Simulation summary

Formula	Space group	System	experimental value	Theory	Result
trigonal ordered In$_{0.5}$Ga$_{0.5}$N	P3m1	-	-	GGA-PBEsol	lattice parameter along the a axis 3.356 angstrom; unit cell dimension c 5.503 angstrom; ρ 6.577 g/cm3; mean nearest-neighbour (NN) spacing 1.994 angstrom; shortest interatomic distance 1.924 angstrom
löllingite (iron diarsenide)	-	-	band gap = 0.2 eV (marcasite, single crystal, electrical resistivity)	PBE0	theoretical E$_{gap}$ 1.99 eV
(110) tetragonal TiAuAg$_{2}$ surface	P4/mmm	9.5 Å film	-	GGA-PBEsol	magnetic moment 0.30 μB/atom
NaBaInGa2P4	P-42m	-	-	GGA-PBE	volume 27.5 Å^3/atom
Zr2GeSi3N8	Pm	-	-	GGA-PBE	mean separation ⟨d⟩ between zirconium and its 4 closest neighbors 2.034 angstrom
MnNi$_{2}$	-	thin film exposing the (110) face, about 8 Å thick, with Fe for the outermost Ni	-	GGA-PBE	E$_{vac}$ − E$_{F}$ 4.44 eV
LuCoMnSi2	I-4m2	-	-	PET-OMat-S (machine-learned potential)	lowest optical phonon frequency at Γ (imaginary shown as negative) 127.3 cm^-1
(010) β-silver aluminate surface	-	6.9 Å film	-	r²SCAN	electron affinity (EA) 4.72 eV